1. Hg(NH2)Cl (Pmma, No. 51): r2SCAN+D3 magnetic moment per atom 0.00 μ_B/atom
2. RbMo3S3 (P63/m, No. 176): r2SCAN crystallographic density Dx 4.92 g/cm3, formation energy ΔEcp relative to the most competing phases -44 meV per atom, E_coh 4.74 eV/atom
3. antiperovskite Sr3SbN (Pm-3m, No. 221), temperature: 300, bands: hse06, carriers: holes, doping: 19: strained cells' levels (r2SCAN, without spin-orbit coupling) deformation potential constant for holes 2.8 eV
4. LiBe2P2 (P-3m1, No. 164): linear response in PBEsol EPC constant λ 0.70
5. rock-salt TiO: r2SCAN calculated electronic band gap 0.00 eV
6. CsK2PtGe4 (Pmmn): a learned potential, on a structure that the potential relaxed and DFT didn't V_MLIP (MLIP-relaxed geometry, not DFT-relaxed) 30.20 Å^3/atom, energy of formation ΔEf from a machine-learned interatomic potential at the geometry optimized with that potential rather than DFT -0.225 eV/atom, ML-potential decomposition energy (negative if stable, structure relaxed by the potential and not by DFT) 71 meV per atom
7. LaMgO(BO3) (P21/c, No. 14): r2SCAN ΔEf -3.15 eV/atom
8. CsAgPdCl6 (F-43m, No. 216): r2SCAN mh* along the heaviest direction 0.587 m0, splitting between the top two valence bands at the VBM 0.00 eV, m*_max (electrons and holes, all directions) 0.59 m0, DOS effective mass (electron or hole, whichever is larger) 5.37 m0
9. BaSbO3 (Fm-3m, No. 225): G0W0 with spin-orbit coupling calculated electronic band gap 1.70 eV; vs observed: smallest direct gap 2.54 eV (breathing-distorted cubic perovskite, powder, 300 K, diffuse reflectance spectroscopy)
10. SrRhAs (P213, No. 198): r2SCAN magnetic moment per atom 0.00 μ_B/atom
11. ZrSi2-type LuGe2: r2SCAN ΔEf -0.59 eV/atom
12. Li2PtP2 (P4/mbm, No. 127): r2SCAN ω_max(Γ) without LO-TO splitting 488 1/cm, frequency of the lowest-lying optical mode -239 1/cm